DFT results

* ZnAs2 in #96, (100)-oriented surface, d_slab = 8.0 Å: DFT-HSE06 calculated min. direct gap 0.970 eV [measured: bulk ZnAs2 (monoclinic, P21/c): band gap = 1.05 eV (exciton optical spectroscopy)]
* K2HOCl in #11: DFT-HSE06 cell volume per atom 21.6 Å³/atom
* orthorhombic CaTiO3 in #62: RS-DDH calculated largest energy gap near the Fermi level 4.084 eV, calculated HOMO-LUMO gap 4.084 eV [measured: band gap = 3.46 eV (orthorhombic perovskite)]
* Co5Cu2 in #156, Pt replacing Co (site 10 of 10), 10% Pt doping: DFT-PBEsol electronic DOS in a window of about ±0.4 eV centered on the Fermi energy 0.799 states/eV per atom, spin polarization near the Fermi level -45.84 %, total magnetization of the cell 14.23 Bohr magnetons, maximum local spin moment 1.667 Bohr magnetons
* MnFe2Ni3 in #123, (101)-oriented surface, d_slab = 9.5 Å: DFT-r2SCAN magnetic moment per atom 1.91 μB/atom
* BaZnOS in #29, neutral vacancy on the Ba sublattice, 32-atom supercell, referenced to the pure elements: DFT-r2SCAN ΔEf 7.51 eV
* TlSe-type In0.5Ga0.5Se, neutral Ga-on-Se antisite defect, 32-atom supercell: HSEsol electronic DOS in a window of about ±0.4 eV centered on the Fermi energy 0.091 states/eV per atom
* Ga5AsNSb3 in Cm: DFT-r2SCAN E_form -0.15 eV atom⁻¹
* ordered NiGa0.8Al0.2 in #123, (110)-oriented surface, d_slab = 4.1 Å: DFT (LDA) calculated VBM–CBM gap 0.00 eV
* InMnGaF6 in P312, (11-20) surface, 10.9 Å film: HISS ionization energy 7.39 eV
* SrRuNiO6 in #149: DFT-PBEsol electronic DOS in a window of about ±0.2 eV centered on the Fermi energy 0.553 states/eV per atom, spin polarization near the Fermi level 62.29 %, modulus of rigidity (Hill average) 30.21 GPa, Hill Young's modulus EH 82.64 GPa, elastic stiffness coefficient c11 197.5 GPa, elastic stiffness coefficient c12 115.4 GPa
* Sc8C3NS3 in R-3m, neutral S interstitial, 30-atom cell, from the pure elements: DFT (LDA) (remark: doubtful: it includes the strain energy of another functional's geometry) ΔEf -4.65 eV